| Formula | Symmetry | System | experimental value | Method | Cell volume per atom [Å³ per atom] |
|---|---|---|---|---|---|
| CuSiP2 | I-42d | - | - | DFT-r2SCAN | 17.7 |
| AlZrF7 | Cmme | - | - | DFT-r2SCAN | 11.4 |
| Sc3AuHg2N2 | P-3m1 | - | - | r2SCAN+rVV10 | 15.9 |
| Al5GeSb4 | I-4 | - | - | r2SCAN+rVV10 | 28.0 |
| SrMgHF3 | Cmc21 | - | - | DFT-HSE06 | 13.2 |
| GeIBr | F-43m | - | - | r2SCAN+rVV10 | 33.0 |
| Cs2Cu2SnS4 | C2 | - | - | DFT-r2SCAN | 30.7 |
| 3R-AgRhO2 | - | - | - | DFT-r2SCAN | 12.8 |
| stibnite (antimony(III) sulfide) | - | - | volume 24.30 Å³/atom (diffraction) | r2SCAN+rVV10 | 26.2 |
| (NO2)BrF6 | P2/m | - | - | r2SCAN+D4 | 13.0 |
| Na2PtH4 | I4/mmm | - | volume 13.49 Å³/atom (diffraction) | r2SCAN+rVV10 | 12.6 |
| Cs2Hf2TaF15 | P4/m | - | - | DFT-r2SCAN | 24.3 |
| SiAsCl | Pnnm | - | - | r2SCAN+D4 | 24.4 |
| LaAgGeS4 | Ama2 | - | - | DFT-r2SCAN | 23.2 |
| Ge2Se3Cl2 | Amm2 | - | - | rev-vdW-DF2 | 27.5 |
| Ba2AlGeF2 | P63/mmc | - | - | r2SCAN+rVV10 | 23.9 |
| Sc7IrCl12 | R-3 | - | - | r2SCAN+rVV10 | 23.2 |
| SrLu2Po4 | P2/m | - | - | r2SCAN+rVV10 | 37.4 |
| zirconium tetrabromide (ZrBr4) | I-42m | - | - | r2SCAN+rVV10 | 36.4 |
| TmPt4Al | P4/mmm | nonmagnetic calculation | - | DFT-r2SCAN | 15.9 |
| Ta5AlC4 | R-3m | - | - | DFT-r2SCAN | 12.5 |
| Si4CH3Cl | P3 | - | - | HSE06+D3 | 15.4 |
| ScReB2 | Pnma | - | - | DFT-r2SCAN | 11.4 |
| CaAuBi | P-62m | - | CaAuBi (F-43m): volume 26.80 Å³/atom (diffraction) | DFT-r2SCAN | 26.0 |
| CaB3C4N | P-6m2 | - | - | DFT-HSE06 | 11.6 |
| ScBe2P2 | P-3m1 | - | - | DFT-PBE | 14.1 |
| CuZn4Al | P3m1 | - | - | DFT-r2SCAN | 13.9 |
| Sc2B | R-3m | - | - | DFT-r2SCAN | 17.3 |
| ZrNCl | R-3m | - | volume 17.29 Å³/atom (diffraction) | r2SCAN+D4 | 17.5 |
| Lu2Pd2Pb | P4/mbm | - | volume 21.07 Å³/atom (diffraction) | r2SCAN+rVV10 | 20.9 |
| InI | Cmcm | - | volume 37.35 Å³/atom (diffraction) | HSE06+D3 | 34.7 |
| GeS2 | P42/nmc | - | GeS2 (I-42d): volume 22.88 Å³/atom (diffraction) | DFT-r2SCAN | 23.3 |